DFT results

[DFT-PBEsol] Cu₆InSn (P6̄m2, hexagonal): mean atomic volume = 13.7 Å³ per atom
[SCAN+rVV10] Ba2PdPtH8 (C2/m): mean atomic volume = 13.9 Å³ per atom
[r2SCAN-L] NbGe (P2₁3, cubic): mean atomic volume = 17.1 Å³ per atom
[DFT-PBEsol] V2B3 (Cmcm): mean atomic volume = 8.1 Å³ per atom; vs expt.: volume 8.41 Å³/atom (diffraction)
[DFT-PBEsol] Mg2Si (Fm-3m), +3% biaxial strain in the (110) plane: mean atomic volume = 22.1 Å³ per atom; vs expt.: unstrained Mg2Si (Fm-3m): volume 21.22 Å³/atom (diffraction)
[DFT (LDA)] Nb3Al (P4/mmm): mean atomic volume = 16.7 Å³ per atom
[r2SCAN+rVV10] Mg₃Cd₃Zn₄Sn₂ (I4/mmm, tetragonal): mean atomic volume = 19.5 Å³ per atom
[PET-OMat-S (machine-learned potential)] ScSF (P4/nmm, tetragonal): mean atomic volume = 14.0 Å³ per atom
[DFT-r2SCAN] In₄AsP₃ (Pm3̄m, cubic): mean atomic volume = 21.3 Å³ per atom
[r2SCAN0] Cd6Zn2Se5Te3 (P3m1): mean atomic volume = 29.3 Å³ per atom
[r2SCAN-L] GaSb₂BAs₄ (P3m1, trigonal): mean atomic volume = 25.7 Å³ per atom
[HSE12s+SOC] MgNb₂O₆ (C2/m, monoclinic) (remark: doubtful: the cells may differ in a second way, such as a distortion that only some of them made, so their differences needn't come from the stated change): mean atomic volume = 12.2 Å³ per atom; vs expt.: MgNb2O6 (Pbcn): volume 11.31 Å³/atom (diffraction)
[DFT-r2SCAN] L12 Pd3Sn (Pm-3m): mean atomic volume = 16.0 Å³ per atom; vs expt.: volume 15.71 Å³/atom (diffraction)
[DFT-r2SCAN] stannite Ag2CdGeSe4 (I-42m): mean atomic volume = 26.5 Å³ per atom
[r2SCAN+rVV10] Hg₄SiGe₃Te₄ (P3m1, trigonal): mean atomic volume = 26.8 Å³ per atom
[DFT-HSE06] ScNbRh4 (F-43m): mean atomic volume = 15.6 Å³ per atom
[SCAN+rVV10] LiZrPtGa (F4̄3m, cubic), biaxially strained by +3% in the (001) plane: mean atomic volume = 15.8 Å³ per atom
[DFT (LDA)] MgZnO₂ (R3m, rhombohedral): mean atomic volume = 11.5 Å³ per atom
[DFT-PBEsol] Ca3Zn5S5Se3 (P3m1): mean atomic volume = 24.1 Å³ per atom
[WC] MgCN₂ (R3̄m, rhombohedral): mean atomic volume = 10.9 Å³ per atom
[DFT-r2SCAN] Ag₂PbS₃ (Cmc2₁, orthorhombic): mean atomic volume = 25.5 Å³ per atom
[MACE-MPA-0 (machine-learned potential)] HfNb₂C (Cmmm, orthorhombic): mean atomic volume = 16.4 Å³ per atom
[MACE-MPA-0 (machine-learned potential)] Sc₂GeSe (R3̄m, rhombohedral): mean atomic volume = 20.9 Å³ per atom
[optPBE-vdW] Cu₂Co (P3̄m1, trigonal): mean atomic volume = 11.8 Å³ per atom
[PET-OMAD-S (machine-learned potential)] CaMgSi (Pnma, orthorhombic): mean atomic volume = 22.3 Å³ per atom; vs expt.: volume 22.93 Å³/atom (296 K, diffraction)
[HSE12s] LuAg2GaS4 (I-4): mean atomic volume = 24.1 Å³ per atom
[SCAN] Ga₂AlP₂Sb (I4̄m2, tetragonal), at 1.5 GPa: mean atomic volume = 22.4 Å³ per atom
[optB88-vdW] RbGeSbBr₆ (P312, trigonal), uniaxially strained by +2% along [0001] (remark: doubtful: it relaxed to a cell whose proportions differ from the given one's by over 8%): mean atomic volume = 37.8 Å³ per atom
[PET-MAD-S 1.6 (machine-learned potential)] Fr₂LuAgBr₆ (Fm3̄m, cubic), uniaxially strained by -0.75% along [110]: mean atomic volume = 35.1 Å³ per atom
[DFT-PBEsol] HgZn3Se4 (R3m): mean atomic volume = 23.9 Å³ per atom
[r2SCAN+D3(BJ)-ATM] GaAlNAs (P3m1, trigonal), at 3 GPa: mean atomic volume = 15.9 Å³ per atom
[optB88-vdW] Au2Ag8InSn (Cm): mean atomic volume = 18.9 Å³ per atom